DFT results

In experiments on unstrained Si3N4 (Fd-3m), the band gap is 4.85 eV (powder, soft X-ray emission and absorption). GFN1-xTB (tight binding) gives gamma-trisilicon tetranitride (uniaxial strain ε = +1.6% along [001]) a calculated bandgap energy of 4.41 eV. HSE12+SOC predicts that monoclinic Ti3NbAl4 (space group #6) has a calculated bandgap energy of 0.00 eV. Experimentally, SnTiO3 (R-3) has a band gap of 1.82 eV (powder, diffuse reflectance). r2SCAN meta-GGA gives SnTiO3 (space group P21/m) a calculated bandgap energy of 2.31 eV. BEEF-vdW predicts that orthorhombic Ti3VNiZn (space group #44) has a calculated bandgap energy of 0.00 eV. DFT (PBEsol) predicts that tetragonal BaCaMg2 (space group #123) has a calculated bandgap energy of 0.00 eV. Experiment gives ZrNi2Al (Fm-3m) a band gap of 0 eV (Heusler, a metal, no gap). HISS gives cubic ZrNi2Al (space group #225) a calculated bandgap energy of 0.00 eV. PBEsol+DMFT predicts that orthorhombic TaVGa2 (space group #38) (-0.8% isotropic strain within the (001) plane) has a calculated bandgap energy of 0.00 eV. DFT-LDA gives orthorhombic TaMoAuPt (space group #47) a calculated bandgap energy of 0.00 eV. When unstrained ZnS (8H, P63mc) is measured, the band gap is 3.83 eV. TM predicts that 8H-ZnS (space group P63mc) (+1.6% biaxial strain in the (11-20) plane) has a calculated bandgap energy of 2.10 eV. HSE06 hybrid DFT predicts that Sc3GeTe2 (space group Immm) (on the lattice of Sc3SiTe2) has a calculated bandgap energy of 0.00 eV. In experiments on BaHfN2 (P4/nmm), the band gap is 2.17 eV (polycrystal, optical absorption edge). GAM predicts that tetragonal BaHfN2 (space group #129) has a calculated bandgap energy of 1.52 eV. In experiments on unstrained CdSe (sphalerite, F-43m), the band gap is 1.7 eV (300 K, direct). DD-r²SCANH predicts that zincblende cadmium(II) selenide (uniaxial strain ε = -0.8% along [111]) has a calculated bandgap energy of 1.52 eV.